DFT results

gamma′-Co3Ti, Ti-site Li, sublattice concentration 1/8 by r2SCAN (remark: doubtful) → average DOS within approximately ±0.4 eV of the Fermi level 0.701 states/eV per atom, spin polarisation of the electronic states near the Fermi level -86.96 %, total magnetization of the cell 25.04 μ_B, largest on-site spin moment 1.476 μ_B
VRb2Se5 (C2), (001) face, 14.8 Å thick film by HSE06 (remark: not the ground state) → surface energy 0.37 J/m2
NiYLa2 (P4mm), (110) face, 9.8 Å thick film by SOGGA (remark: doubtful) → average DOS within approximately ±0.2 eV of the Fermi level 1.169 states/eV per atom
SnLaMg (P6_3/mmc), neutral C interstitial, 36-atom simulation cell, with respect to the elemental phases by HSE06 (remark: doubtful: it includes the strain energy of another functional's geometry) → E_f 1.89 eV
AlCuNiCo (F-43m) by r2SCAN → average DOS within approximately ±0.4 eV of the Fermi level 0.816 states/eV per atom
Al2AgCo2 (R3m), neutral Al on the Ag site, 35-atom host supercell by PBEsol → average DOS within approximately ±0.4 eV of the Fermi level 0.827 states/eV per atom, spin polarisation of the electronic states near the Fermi level -33.08 %, total magnetization of the cell 10.48 μ_B, largest on-site spin moment 1.180 μ_B
RhFrF6 (R-3), (11-20) face, 12.0 Å thick film by PBEsol → average DOS within approximately ±0.2 eV of the Fermi level 0.966 states/eV per atom, spin polarisation of the electronic states near the Fermi level -100 %, largest on-site spin moment 1.042 μ_B
V4Al3 (I4/mmm), (100) surface, 6.2 Å film by HSE06 (remark: doubtful: it includes the strain energy of another functional's geometry) → surface energy 2.45 J/m2
In4NP3 (Pmm2) by LDA → calculated energy gap between occupied and unoccupied states 0.000 eV
C11b CuZr2, (110) face, 6.8 Å thick film by r2SCAN → mean NN distance 2.743 angstrom, distance between the top and bottom atomic planes of the slab 4.413 angstrom, closest atom–atom distance 2.724 angstrom
TiWMoAl (F-43m), neutral Ti-on-Al antisite, 32-atom cell by PBEsol → average DOS within approximately ±0.4 eV of the Fermi level 0.794 states/eV per atom
Pd3Co (P4/mmm), (110) face, 5.7 Å thick film by HSE06 (remark: doubtful: it includes the strain energy of another functional's geometry) → surface energy 1.54 J/m2
Hf4Mn2FeCo5 (C2/m) by PBEsol → formation energy -0.37 eV per atom
Ni5Pt3Pd6Al2 (C2) by HSE06 (remark: doubtful) → average DOS within approximately ±0.4 eV of the Fermi level 0.308 states/eV per atom
ordered BeHg0.5Zn0.5S2 (Cm) by r2SCAN → hole eff. mass (directional harmonic avg.) 0.540 m_0
Cu2MgSiSe4 (Pmn2_1), Si-site Rh, sublattice concentration 1/4 by r²SCAN+D3(BJ) → total magnetization of the cell 1 μ_B, largest on-site spin moment 0.469 μ_B
MoCu5 (P4/mmm), (110) surface, 9.0 Å film by rMS-RPBEl (remark: doubtful) → average DOS within approximately ±0.2 eV of the Fermi level 0.476 states/eV per atom
1T-NbSe2, Nb-site Zn, sublattice concentration 1/9 by r2SCAN (remark: doubtful: it includes the strain energy of another functional's geometry) → energy of substitution 2.23 eV
NiCoSi4 (Pmmn), (100) face, 7.5 Å thick film by r2SCAN → workfunction 5.10 eV
NbBe3 (R-3m), neutral Nb vacancy (16-fold site), Nb-rich limit, 48-atom supercell by r²SCAN+D3(BJ)-ATM → E_f 3.97 eV
chalcopyrite CuBS2, Cu-site Ti, sublattice concentration 1/10 by HSE06 → calculated widest band gap in the vicinity of the Fermi level 1.087 eV, calculated energy gap between occupied and unoccupied states 0.050 eV, total magnetization of the cell 2.98 μ_B, largest on-site spin moment 1.740 μ_B [expt.: CuBS2 (I-42d): optical gap = 3.61 eV (at an unstated temperature, by diffuse reflectance, on a powder)]
Zr2Se (P6_3/mmc) by r2SCAN → lattice parameter a 3.510 angstrom, c lattice constant 12.34 angstrom, ρ 6.596 g/cc, mean NN distance 2.774 angstrom, closest atom–atom distance 2.774 angstrom
Bi3La (I4/mmm) by TM → average DOS within approximately ±0.2 eV of the Fermi level 0.706 states/eV per atom, ⟨vF⟩ 6.767 10⁵ m/s
Ta8Rh, (110) film, about 14 Å thick, with V for the outermost Ta by HSE06 (remark: doubtful) → workfunction 3.24 eV
B2 AlSc by PBEsol → bulk modulus B 82 GPa
PtNb2Te6 (C2/m) by HSE06 (remark: doubtful: it includes the strain energy of another functional's geometry) → formation energy -0.53 eV per atom
In4SnTe5 (I4/mmm) by optB88-vdW → calculated electronic band gap 0.00 eV
InAuMg2 (P4/mmm) by r2SCAN → lattice parameter a 3.275 angstrom, c lattice constant 7.514 angstrom
Ag2SeO4 (Fddd), (001) face, 15.7 Å thick film by rMS-RPBEl → IP 6.02 eV
Ni2Co5Fe (I4/mmm), (100) face, 8.7 Å thick film by HSE06 (remark: doubtful: the cells may be in different spin or electronic states, so their differences needn't come from the stated change) → average DOS within approximately ±0.2 eV of the Fermi level 0.228 states/eV per atom, spin polarisation of the electronic states near the Fermi level -26.40 %
LaNiSb2 (P4/nmm) by PBEsol+DMFT → largest screened d-shell local moment in the paramagnetic phase 0.072 μ_B, maximum instantaneous local moment of a d shell 0.956 μ_B
Ga12ZrSc3 (P4/mmm), neutral Ga vacancy (site 3 of 5), 32-atom host supercell by HSE06 → average DOS within approximately ±0.4 eV of the Fermi level 0.302 states/eV per atom